Calculated properties

According to HSE06@PBE, LaSeBr(010) (space group Pnma, #62) (film thickness 9.0 Å) has a calculated bandgap of 3.4 eV.
At the PBEsol level, SbSe3 (space group P4/mmm) shows a calculated bandgap of 0.0 eV.
According to PBE0@PBE, C3Si (space group R3m) has a calculated bandgap of 3.1 eV.
At the HSE06@PBE level, a (0001) film of silicon dioxide (approximately 7 Å thick, with Se on the outermost O sites) shows a calculated bandgap of 3.4 eV.
According to HSEsol, the (010) surface of TiPtSi (space group Pnma) (7.6 Å film) has a calculated bandgap of 0.0 eV.
According to HSE06@PBE, Ga2Al2SbAs3 (space group R3m, #160) has a calculated bandgap of 1.0 eV.
According to r²SCAN+rVV10, the hafnium vanadium selenide Hf3VSe8 (space group C2/m, #12) (remark: doubtful) has a calculated bandgap of 0.0 eV.
According to LDA, the (100) surface of zirconium vanadium silicide ZrVSi2 (space group Pmn21, #31) (film thickness 3.7 Å) has a calculated bandgap of 0.0 eV.
According to r2SCAN, cadmium tin arsenide(11-20) (space group R-3m, #166) (film thickness 6.0 Å) has a calculated bandgap of 0.0 eV. In experiments on bulk CdSnAs2 (chalcopyrite, I-42d), the band gap is 0.26 eV (298 K).
At the HSE06@PBE level, the (001) surface of calcium magnesium hydride CaMgH4 (space group P21/m, #11) (film thickness 12.0 Å) shows a calculated bandgap of 3.9 eV.
At the HSE06+D3(BJ) level, a sheet of MgZnBr4 (space group P2/m) (2 layers) shows a calculated bandgap of 4.8 eV.
According to HSE06@PBE, Rb6ClBr5 (space group C2/m, #12) has a calculated bandgap of 5.3 eV.
According to PBE0@PBE, the (11-20) surface of Al2CS (space group R3m) (8.6 Å film) has a calculated bandgap of 2.1 eV.
According to r2SCAN, Ti2SiGe(010) (space group P-6m2, #187) (film thickness 5.2 Å) has a calculated bandgap of 0.0 eV.
At the r2SCAN level, the (11-20) surface of sodium ytterbium sulfide NaYbS2 (space group R-3m, #166) (film thickness 3.9 Å) (remark: 4f levels left out) shows a calculated bandgap of 3.6 eV. In the lab, bulk NaYbS2 (R-3m) shows an optical gap of 2.7 eV (roughly, at an unstated temperature, by optical absorption).
At the rev-vdW-DF2 level, a sheet of GST124 (space group R3m, #160) (number of layers: 1) shows a calculated bandgap of 0.4 eV.